| crystal | space group | system | functional | result | measured |
|---|---|---|---|---|---|
| ThIrAl | #189 | using the ThIrGa cell parameters | LDA | density of electronic states g(E) within roughly 0.2 eV on either side of the Fermi level 0.634 states/eV per atom | - |
| TaNbS5 | #107 | - | PBE | density of electronic states g(E) within roughly 0.2 eV on either side of the Fermi level 0.448 states/eV per atom | - |
| rock salt ZrN | #225 | - | rVV10 | density of electronic states g(E) within roughly 0.2 eV on either side of the Fermi level 0.346 states/eV per atom; mean Fermi speed 9.876 10⁵ m/s; Hill shear modulus 141.1 GPa; polycrystalline Young's modulus (Hill) 354.4 GPa; single-crystal elastic constant C11 501.2 GPa; single-crystal elastic constant C12 112.0 GPa | shear modulus 160 GPa, Young's modulus 495 GPa (fcc), C11 471 GPa (295 K, neutron scattering), C12 88 GPa (rock salt) |
| ZrTi3Si2Ge2 | #6 | (001) biaxial strain, ε∥ = -1.5%, ε⊥ = 0 | PBEsol | density of electronic states g(E) within roughly 0.2 eV on either side of the Fermi level 0.356 states/eV per atom; strain energy 9.194 meV per atom; mean biaxial stress (tension positive) -5.678 GPa | - |
| Cu3Sn | Pmmn | at 9 GPa | PBE+SOC | density of electronic states g(E) within roughly 0.2 eV on either side of the Fermi level 0.259 states/eV per atom | - |
| NbSnS3Se | #156 | - | LDA | density of electronic states g(E) within roughly 0.2 eV on either side of the Fermi level 0.431 states/eV per atom | - |
| Na3In3P2 | #47 | - | SCAN | density of electronic states g(E) within roughly 0.2 eV on either side of the Fermi level 0.442 states/eV per atom | - |
| Pd | Fm-3m | at 5 GPa | LAK | density of electronic states g(E) within roughly 0.2 eV on either side of the Fermi level 2.120 states/eV per atom; mean Fermi speed 2.695 10⁵ m/s; polarization-averaged intraband plasma energy 6.786 eV; direction-averaged ρλ 5.018 10⁻¹⁶ Ω m² | Pd (Fm-3m) at ambient pressure: plasma energy 6.5 eV (crystalline, Drude fit) |